The (110) surface of Ho5ZnIn4 (space group P4/mmm) was studied in DFT (r2SCAN), where its specific surface energy equals 1.02 J m-2. Ag3CuIr4(SO4)8 (space group No. 12) was studied in hybrid DFT (HSE06), where its total magnetic moment per atom equals 0.00 μ_B/atom. InVO4 (space group No. 2) was studied in DFT (r2SCAN), where its formation energy equals -2.23 eV per atom. Within DFT (r2SCAN), the (001) surface of LaMnSi (space group P4/nmm) is found to have an electron work function of 2.40 eV. In experiments on LaMnSi (P4/nmm), the work function is 3.2 eV. NbV3O10 (space group No. 115) was studied in r2SCAN+rVV10, where its formation energy equals -2.54 eV per atom. SrBiO2Cl (space group No. 63) was studied in DFT (r2SCAN), where its total magnetic moment per atom equals 0.00 μ_B/atom. Within DFT (r2SCAN), the (010) surface of Zn3MoN4 (space group Pmn21) is found to have a specific surface energy of 0.97 J m-2. MgRh3B2 (space group No. 191) was studied in DFT (r2SCAN), where its mean atomic volume equals 12.5 Å³ per atom.